[PBEsol] orthorhombic CoPtGeSi [Pmc21]: lattice constant a = 3.434 Å, cell length b = 6.044 Å, cell length c = 5.324 Å, crystal density = 10.66 g/cc, mean NN distance = 2.315 Å, minimum interatomic distance = 2.287 Å
[PBE] cubic Laves phase LaNi2, Zn_Ni center, 1 out of 16: lattice constant a = 7.410 Å, mean dopant–neighbour distance over the 6 closest atoms = 2.611 Å, relative change in volume per atom = 1.542 %
[PBEsol] SnO2, (100) film, thickness ≈ 12 Å: lattice constant a = 3.206 Å, cell length b = 4.762 Å, mean NN distance = 2.045 Å, z_max − z_min of the atomic positions = 11.73 Å
[PBE] orthorhombic CaCu2O3 [Pmmn]: lattice constant a = 4.145 Å, cell length b = 10.13 Å, cell length c = 3.670 Å; vs experiment: a = 9.946, b = 4.079, c = 3.46 Å (on the paper's own axes)
[PBE] orthorhombic In4P3As [I212121]: lattice constant a = 6.016 Å, cell length b = 6.017 Å, cell length c = 24.04 Å, crystal density = 4.787 g/cc, mean NN distance = 2.594 Å, average bond length from In to its 4 closest atoms = 2.605 Å
[PBEsol] trigonal MgZn3O4 [P3m1], In_Zn center (site 2 of 3), 16.7% In doping: lattice constant a = 3.281 Å, cell length c = 10.63 Å, mean dopant–neighbour distance over the 4 closest atoms = 2.191 Å, relative change in volume per atom = 4.531 %
[PBE] SnSiC2 [P3m1]: lattice constant a = 3.349 Å, cell length c = 16.51 Å
[r²SCAN+rVV10] trigonal HfSnS4 [P-3m1], Al_Hf center, 1 out of 4: lattice constant a = 3.630 Å, cell length c = 11.56 Å, mean dopant–neighbour distance over the 6 closest atoms = 2.452 Å, relative change in volume per atom = -2.875 %
[PBE] Mg4SiGe [P4/mmm]: lattice constant a = 4.516 Å, cell length c = 6.387 Å, crystal density = 2.523 g/cc, mean NN distance = 2.762 Å, average bond length from Ge to its 8 closest atoms = 2.771 Å
[PBE] orthorhombic TaNbO5 [Pmm2]: lattice constant a = 3.847 Å, cell length b = 7.378 Å, cell length c = 6.244 Å
[rev-vdW-DF2] hexagonal Nb2WMoS8 [P-6m2]: lattice constant a = 3.242 Å, cell length c = 24.43 Å
[PBEsol] Mg3ZnSe4 [R-3m], Br substituting for Se (next to 3 Mg and 3 Zn), 25% Br: lattice constant a = 3.869 Å, cell length c = 39.09 Å, mean dopant–neighbour distance over the 6 closest atoms = 2.971 Å, relative change in volume per atom = 6.848 %
[r²SCAN] hexagonal KSrCO3F [P-6m2]: lattice constant a = 5.246 Å, cell length c = 4.710 Å, crystal density = 3.043 g/cc, mean NN distance = 1.828 Å, minimum interatomic distance = 1.290 Å; vs experiment: a = 5.26, c = 4.696 Å
[PBEsol] GaAl3O6 [R3], Cd substituting for Ga, 1 in 4: lattice constant a = 4.872 Å, cell length c = 13.20 Å, mean dopant–neighbour distance over the 6 closest atoms = 2.189 Å, relative change in volume per atom = 2.260 %
[PBEsol] chalcopyrite CuGaSe2 [I-42d]: lattice constant a = 5.590 Å, cell length c = 11.12 Å; vs experiment: a = 5.614 Å
[PBEsol] orthorhombic Si5C [Imm2], B_C center, 11.1% B doping: lattice constant a = 3.516 Å, cell length b = 10.83 Å, cell length c = 5.135 Å, mean dopant–neighbour distance over the 4 closest atoms = 2.010 Å, relative change in volume per atom = 0.541 %
[PBEsol] Na2Ti2Sb2O [I4/mmm]: lattice constant a = 4.095 Å, cell length c = 16.68 Å; vs experiment: a = 4.144, c = 16.561 Å
[PBEsol] gamma-MoC: lattice constant a = 2.890 Å, cell length c = 2.804 Å, crystal density = 8.841 g/cc, mean NN distance = 2.179 Å, minimum interatomic distance = 2.179 Å; vs experiment: a = 2.9, c = 2.81 Å (simple hexagonal), density = 8.7 g/cm³ (γ, hexagonal)
[PBE] AgAlSSe [R3m], As substituting for Se, under +3% of biaxial strain in the (0001) plane (on the ordered crystal's own axes), 1 in 7: lattice constant a = 4.208 Å, cell length c = 19.60 Å, mean dopant–neighbour distance over the 4 closest atoms = 2.555 Å, relative change in volume per atom = 0.168 %
[r²SCAN] monoclinic Ag3In [C2/m], Pb_In center, 25% Pb doping: lattice constant a = 12.74 Å, cell length b = 3.024 Å, cell length c = 9.955 Å, mean dopant–neighbour distance over the 12 closest atoms = 3.179 Å, relative change in volume per atom = 3.237 %
[r²SCAN] AuCu3-type LaPb3: lattice constant a = 4.948 Å, crystal density = 10.42 g/cc, mean NN distance = 3.499 Å, average bond length from Pb to its 12 closest atoms = 3.499 Å; vs experiment: a = 4.902 Å (L1_2)
[PBEsol] cubic FeCo [Pm-3m]: lattice constant a = 2.797 Å, crystal density = 8.706 g/cc, mean NN distance = 2.423 Å, minimum interatomic distance = 2.423 Å; vs experiment: a = 2.857 Å (diffraction), density = 8.23 g/cm³ (wairauite, calculated from X-ray cell)
[r²SCAN] monoclinic K2SeS2 [Cc]: lattice constant a = 7.404 Å, cell length b = 10.08 Å, cell length c = 7.501 Å
[PBEsol] orthorhombic GeSi3O8 [Cmmm], N_O center (site 1 of 3), 1 out of 16: lattice constant a = 5.996 Å, cell length b = 6.047 Å, cell length c = 5.495 Å, mean dopant–neighbour distance over the 3 closest atoms = 1.843 Å, relative change in volume per atom = 0.810 %